DFT results

Crystal	Symmetry	System	expt.	Method	Remark	Result
Pt6CdAg3	Pm	-	-	r2SCAN meta-GGA	-	lattice parameter a 4.832 Å; unit-cell parameter b 2.811 Å; length of lattice vector c 11.89 Å; calculated density 16.67 g/cm3; mean nearest-neighbour (NN) spacing 2.794 Å; angle β between the conventional lattice vectors a and c 97.64 °
Ag$_{5}$Pb	#155	-	-	r2SCAN meta-GGA	-	electronic density of states near the Fermi level (within about 0.2 eV) 0.271 states/eV per atom
zinc monoselenide (ZnSe)	#160	(0001)-plane biaxial strain: -2%	-	GGA-PBEsol	-	strain energy E$_{s}$ 7.590 meV/atom; mean in-plane stress (negative in compression) -2.785 GPa
Zn$_{2}$ScSn	#123	-	-	GGA-PBEsol	-	Debye temperature Θ$_{D}$ from the average sound velocity 357.2 K
CaBi$_{2}$O$_{4}$	#12	-	-	r2SCAN+D3(BJ)	-	V/N 17 Å^3/atom
Tl$_{2}$H$_{2}$I$_{3}$Br	#42	+1% equibiaxial strain in (001), other strain components zero	-	HISS	without LO-TO splitting	highest phonon wavenumber at q = 0 (without LO–TO splitting) 1837 cm^-1
V$_{5}$Al	#65	15 GPa	-	r2SCAN meta-GGA	-	lattice parameter a 4.210 Å; unit-cell parameter b 12.07 Å; length of lattice vector c 2.979 Å; calculated density 6.181 g/cm3; mean nearest-neighbour (NN) spacing 2.464 Å; shortest Al–neighbor distance in the first coordination shell 2.579 Å
Nb2SeS3	Cm	-	-	HSE06+D3(BJ)	-	theoretical band gap E$_{g}$ 0.0 eV
PbCdSn$_{2}$Se$_{4}$	#12	-	-	PET-OMat-S (machine-learned potential)	-	bulk modulus B$_{0}$ 46 GPa
TaNb$_{2}$Hg$_{6}$In$_{3}$	#65	-	-	HISS	-	theoretical band gap E$_{g}$ 0.0 eV
K2TlTaSe4	I-42m	-3.6% biaxial strain in the (001) plane, other dimensions held	-	PET-OMat-S (machine-learned potential)	-	strain energy E$_{s}$ 10.81 meV/atom; mean in-plane stress (negative in compression) -1.571 GPa
ScCu2Al3	P6/mmm	-	-	GGA-PBEsol	-	V/N 15 Å^3/atom
AgCu2SbTe4	I-42m	-1.5% biaxial strain in the (110) plane	-	r2SCAN meta-GGA	-	electronic density of states near the Fermi level (within about 0.2 eV) 0.154 states/eV per atom; strain energy E$_{s}$ 3.565 meV/atom; mean in-plane stress (negative in compression) -1.299 GPa
NaYRuH$_{6}$	#216	(111)-plane biaxial strain: -2.4%	-	r2SCAN meta-GGA	-	static relative permittivity 11
orthorhombic tridymite (silicon(IV) oxide)	#20	-1% axial strain in the [001] direction	unstrained SiO2 (P42/mnm): optical gap = 8.75 eV (single crystal, 290 K, optical absorption threshold)	PBEsol0	-	theoretical smallest direct gap 8.191 eV
MgRhCu$_{2}$	#139	-	-	HSE06 hybrid DFT	-	lowest zone-center optical phonon frequency (negative if imaginary) 155.2 cm^-1